At the HSE06 hybrid DFT level, BiSbSe₃ (space group Cm, no. 8) (remark: doubtful: the step to a band edge, which was taken from another method's bands, may not hold here) shows a theoretical Eg^dir of 0.634 eV.
According to r2SCAN meta-GGA, Ba2RuTiO6 (space group P4/mmm) (remark: doubtful) has a total magnetic moment per atom of 0.2 μB per atom.
At the PBE+D3(BJ) level, 2H-WSSe shows a G_VRH of 47.86 GPa, an isotropic Young's modulus in the Voigt–Reuss–Hill (VRH) scheme of 114.4 GPa, an elastic constant C11 of 227.2 GPa, an elastic constant C12 of 44.18 GPa and an elastic constant C13 of 12.20 GPa.
At the RPBE+D3 level, P₄S₃Se₃ (space group Cm, no. 8) (-2.4% (001) biaxial strain) (remark: doubtful) shows a density of states within about 0.2 eV of the Fermi energy of 0.068 states/eV per atom.
At the HSEsol level, Cs2AuInBr6 (space group Fm-3m) (remark: doubtful: the step to a band edge, which was taken from another method's bands, may not hold here) shows a theoretical band gap of 0.0 eV.
At the PBE+SOC level, GeSnMgO₃ (space group Pmm2, no. 25) (P = 12 GPa) shows a theoretical band gap of 0.2 eV.
At the GGA-PBE level, In₂GeSiO₇ (space group Pm, no. 6) shows a volume per atom of 13 Å3/atom.
According to GGA-PBE, δ′-niobium(III) nitride (space group P6₃/mmc, no. 194) (remark: without LO-TO splitting) has a highest-frequency Γ mode without LO–TO splitting of 533 cm⁻¹.
According to GGA-PBE, Ta3Sn (space group Pm-3n) (-1.2% biaxial strain in the (001) plane) has a density of states within about 0.2 eV of the Fermi energy of 1.126 states/eV per atom, an energy difference ΔE with respect to the unstrained lattice of 5.358 meV atom⁻¹ and a mean in-plane normal stress in the tension-positive convention of -4.126 GPa.
As measured, PbHfO3 (Pbam) has a volume of 14.10 Å³/atom (100 K, diffraction). According to MS2, cubic perovskite lead hafnium oxide has a volume per atom of 14 Å3/atom.
At the r2SCAN meta-GGA level, MgCr2F10 (space group C2) shows a largest atomic spin magnetic moment of 1.960 μB.
According to LAK, Mn2SeTe (space group P-6m2) has a total magnetic moment per atom of 0.0 μB per atom.
At the SevenNet-l3i5 (machine-learned potential) level, Cu₂ZnSiO₄ (space group P3̄m1, no. 164) shows a frequency of the lowest Γ-point optical mode (negative values denote imaginary frequencies) of 40.53 cm⁻¹.
According to PET-MAD-S 1.6 (machine-learned potential), orthorhombic dinickel germanide (-2.25% (001) biaxial strain) has a volume per atom of 11 Å3/atom.
According to PBE+D3(BJ), 1T-SnSSe (-0.5% (0001) biaxial strain) has a theoretical Eg^dir of 1.352 eV.
At the GGA-PBEsol level, HfTi₃O₈ (space group C2/m, no. 12) (+3% (100) biaxial strain) shows a volume per atom of 11 Å3/atom.
Experiment gives VN (B1, Fm-3m) a Debye temperature of 420 K (calorimetric, computed per mole of metal atoms, not per mole of all atoms, low-temperature specific heat). Experiment gives VN (Fm-3m) a Poisson's ratio of 0.256 (film, VRH average of measured elastic constants). At the GGA-PBEsol level, VN (space group P63/mmc) shows an elastic constant C33 of 858.1 GPa, an elastic constant C44 of 319.6 GPa, a polycrystalline Poisson's ratio ν (Hill average) of 0.221, a speed of sound (longitudinal, polycrystalline) of 10.26 km s⁻¹, a transverse wave speed cT in a polycrystalline solid of 6.138 km s⁻¹ and a θD^el of 993.5 K.
According to GGA-PBE, SnSi₁₁ (space group Cm, no. 8) (-0.75% [001] uniaxial strain) has a cell length a of 17.18 Å, a lattice constant b of 3.934 Å, a cell length c of 7.817 Å, a mass density of 2.761 g/cm^3, an average nearest-neighbour interatomic distance of 2.375 Å and a d_min(Si–first shell) of 2.344 Å.
According to GGA-PBEsol, SrZr3O6 (space group R32) (at 15 GPa) has a dilatation ΔV/V of -7.985 %.
According to DFT-LDA, Sn₄Ge₃Si₅ (space group Cm, no. 8) (+1% (010) biaxial strain) has a cell length a of 11.48 Å, a lattice constant b of 4.083 Å, a cell length c of 13.83 Å, a mass density of 4.268 g/cm^3, an average nearest-neighbour interatomic distance of 2.441 Å and a d_min(Si–first shell) of 2.315 Å.
At the GW (G0W0 from PBEsol) level, InAlO₃ (space group P6₃/mmc, no. 194) (P = 4.5 GPa) shows a theoretical band gap of 4.3 eV.
At the PBE+D3(BJ) level, PbSiS₄ (space group P4̄m2, no. 115) (remark: without LO-TO splitting) shows a highest-frequency Γ mode without LO–TO splitting of 558 cm⁻¹.
At the GGA-PBE level, In₃GaSe₄ (space group I4̄2m, no. 121) (lattice parameters set to In₃GaTe₄ values) shows a theoretical Eg^dir of 0.466 eV.
Measurements on unstrained InGaP2 (alloy, F-43m) find a highest zone-centre phonon of 372 cm⁻¹ (infrared transmission). At the GFN1-xTB (tight binding) level, CuAu-ordered InGaP₂ (-0.75% [110] uniaxial strain) (remark: without LO-TO splitting) shows a highest-frequency Γ mode without LO–TO splitting of 335 cm⁻¹.
At the LDA (VWN) level, Ru₂Co (space group Fmmm, no. 69) shows a total magnetic moment per atom of 0.8 μB per atom.
According to DFT-LDA, In₂GaAlO₆ (space group Cm, no. 8) (+2.25% [010] uniaxial strain) has a cell length a of 11.80 Å, a lattice constant b of 3.204 Å, a cell length c of 5.929 Å, a mass density of 6.300 g/cm^3, an average nearest-neighbour interatomic distance of 1.910 Å and a d_min(O–first shell) of 1.813 Å.
Measurements on Cu2ZnSiS4 (Pmn21) find a band gap of 2.94 eV (orthorhombic, wurtzite-derived). At the GGA-PBE level, wurtzite-stannite CZSiS shows a theoretical band gap of 1.7 eV.
In experiments on unstrained HfSiO4 (I41/amd), the static permittivity is 9.71 (powder, LCR meter at 1 MHz). According to GGA-PBE, HfSiO₄ (hafnium(IV) silicate) (space group P2₁/m, no. 11) (lattice parameters set to HfTiO₄ values) has a static relative permittivity of 15.
At the revTPSS level, Ag₂IBr (space group P4/nmm, no. 129) shows a theoretical band gap of 0.9 eV.
According to LDA (VWN), SnIn₂Te₄ (space group R3̄m, no. 166) has a density of states within about 0.2 eV of the Fermi energy of 0.356 states/eV per atom.
According to BLYP, CdZnS₂ (space group P3m1, no. 156) has a volume per atom of 24 Å3/atom.
According to GGA-PBEsol, Sr₃Hf₂NbO₉ (space group P3̄m1, no. 164) has a mass density of 7.036 g/cm^3, an average nearest-neighbour interatomic distance of 2.190 Å, a cell length a of 5.757 Å, a cell length c of 7.045 Å and an average nearest-neighbor distance at the 6-coordinate Nb site of 2.005 Å.